Zn₄S₂SeTe [P3m1] / Stillinger-Weber (force field) (remark: without LO-TO splitting) / maximum zone-center phonon frequency (no LO-TO splitting): 446 cm^-1
Fe₂Ni₉As [P4/mmm], under an applied pressure of 5 GPa / DFT-r2SCAN / volume: 10.8 Å3/atom
Rb₂Ag₂HfS₄ [C222] / rMS-RPBEl / CBM effective mass: 0.40 m_e
Ti2NbSb [Ama2], -2.25% biaxial strain in the (001) plane, other dimensions held / DFT-HSE06 / computed bandgap: 0.00 eV
Be₃HgZn₃Se₇ [R3m], in the Be₃HgZn₃S₇ lattice / DFT-r2SCAN / CBM effective mass: 0.42 m_e
Hf₂WCo₃AlGe₂ [Pm] / PET-OMat-S (machine-learned potential) / bulk modulus K: 174 GPa
C₂H₄N₄ [Cc] / rVV10 / volume: 9.6 Å3/atom; vs experiment: volume 10.35 Å³/atom (296 K, diffraction)
LuN₂ [Fm-3m] / DFT (LDA) / volume: 11.9 Å3/atom
NiGaGe₂O₆ [R3] / CHGNet 0.3.0 (machine-learned potential) / softest optical mode frequency at q = 0 (negative if unstable): 128.9 cm^-1
SnInBiTe4, sheet, +3% uniaxial strain along a shortest lattice vector, other dimensions held / AM05 / strain energy E_s: 3.433 meV/atom / 2D uniaxial stress σ (positive in tension): 1.548 N/m
Cu₉In₄ [P-43m], under an applied pressure of 10 GPa / PET-OMAD-S (machine-learned potential) / volume: 13.3 Å3/atom
C15 KBi₂ / MACE-MPA-0 (machine-learned potential) / G_VRH: 8.27 GPa / Hill-averaged Young's modulus: 22.41 GPa / elastic tensor component C11: 35.95 GPa / elastic tensor component C12: 20.68 GPa / elastic tensor component C44: 8.72 GPa / VRH Poisson's ratio: 0.355